CaPd2GeSi (I4mm), (100) surface, 4.2 Å film by r²SCAN => WF 3.95 eV
hafnium titanium germanide (HfTiGe4) (Amm2, no. 38), (010)-oriented surface, 3.7-Å-thick slab by AM05 (remark: doubtful) => WF 4.17 eV
RuNi2Cu (R3m), (11-20) surface, 5.1 Å film by HSE06 => WF 4.14 eV
titanium tantalum indium carbide (Ti3TaIn2C2) (P3m1, no. 156), (11-20)-oriented surface, 6.2-Å-thick slab by vdW-DF3-opt1 => WF 3.82 eV
Mg8La intermetallic (I4/mmm, no. 139), (110)-oriented surface, 6.8-Å-thick slab by GGA-PBEsol => WF 3.45 eV
MnAsSe4, neutral Se-on-As antisite defect in a sheet, 36-atom host supercell by r²SCAN+rVV10 => WF 5.53 eV
Co3Pt4Cu intermetallic (P4/mmm, no. 123), (110)-oriented surface, 3.8-Å-thick slab by GGA-PBEsol => WF 5.34 eV
Li2AuSn2 intermetallic (I4_1/amd, no. 141), (001)-oriented surface, 14.7-Å-thick slab by GGA-PBEsol => WF 3.86 eV
TiPt3 (I4/mmm), (100) surface, 3.9 Å film by HISS => WF 5.04 eV; vs expt.: TiPt3 (Pm-3m): work function = 5.02 eV (single crystal, (111) face, ultraviolet photoelectron spectroscopy)
ZrAg4, (110) film, about 14 Å thick ({210} on the underlying cubic axes), with Zn for the outermost Ag by HSE06 => WF 4.44 eV
K2NaBi (P63/mmc), (10-10) surface, 14.8 Å film by GGA-PBEsol => WF 2.52 eV
W2Al intermetallic, (11-20) thin film, roughly 13 Å in thickness, a {110} face of the cubic parent, outermost aluminum substituted with germanium by GGA-PBEsol => WF 4.76 eV
Au3Ag6In2, (001) film, about 10 Å thick (on the ordered crystal's own axes), with Bi for the outermost Ag by LDA (remark: doubtful) => WF 4.23 eV
lanthanum ruthenium iron phosphide (LaRuFeP2) (I-4m2, no. 119), (100)-oriented surface, 3.9-Å-thick slab by HSE06 (remark: doubtful) => WF 4.37 eV
CoPd intermetallic, (0001) thin film, roughly 8 Å in thickness, a {111} face of the cubic parent, outermost palladium substituted with silver by rMS-RPBEl => WF 4.46 eV
FeIr2Pt intermetallic (I-4m2, no. 119), (100)-oriented surface, 7.6-Å-thick slab by GGA-PBEsol => WF 5.32 eV
La3Cu intermetallic (P4/mmm, no. 123), (110)-oriented surface, 10.3-Å-thick slab by optB88-vdW => WF 2.97 eV
InBi intermetallic (P-6m2, no. 187), (11-20)-oriented surface, 15.4-Å-thick slab by r²SCAN+SOC => WF 3.82 eV
Y3Zn2Ga intermetallic (P4/mmm, no. 123), (110)-oriented surface, 5.0-Å-thick slab by GGA-PBEsol => WF 3.42 eV
Rh4Co intermetallic (I4/m, no. 87), (110)-oriented surface, 8.3-Å-thick slab by HISS (remark: doubtful) => WF 4.15 eV
TiRh2 intermetallic (Cmmm, no. 65), (010)-oriented surface, 11.8-Å-thick slab by GGA-PBEsol => WF 4.92 eV
Au13Cu2 (P-1), (100) surface, 9.9 Å film by GGA-PBEsol => WF 5.10 eV
NiSiP2 (P3m1, no. 156), (11-20)-oriented surface, 3.4-Å-thick slab by TASK => WF 5.08 eV
RhCo2Pt intermetallic, (100) thin film, around 7 Å in thickness by HSE06 => WF 4.55 eV
CaPd2In7 intermetallic (I4/mmm, no. 139), (100)-oriented surface, 9.2-Å-thick slab by HSE12 => WF 4.06 eV
TaRhP (Pnma), (010) surface, 7.5 Å film by rev-vdW-DF2 => WF 4.87 eV
Ta2CrS5Se (Cm, no. 8), ultrathin sheet, number of layers: 2 by rVV10 (remark: doubtful) => WF 5.91 eV
Rh4Cu (I4/m), (110) surface, 12.6 Å film by HSE06 => WF 4.70 eV
IrNi4 intermetallic, (100) thin film, roughly 8 Å in thickness, a {310} face of the cubic parent, outermost nickel substituted with copper by HSE06 (remark: doubtful) => WF 4.48 eV
Y3NiIn2Ga3 intermetallic (P-62m, no. 189), (10-10)-oriented surface, 18.4-Å-thick slab by GGA-PBEsol => WF 3.59 eV
La5Ag3 intermetallic (P4/mmm, no. 123), (110)-oriented surface, 13.3-Å-thick slab by r²SCAN+D3(BJ) => WF 2.84 eV
L12-ordered Au3Cu, (311)-oriented surface, 7.2-Å-thick slab by GGA-PBEsol => WF 5.02 eV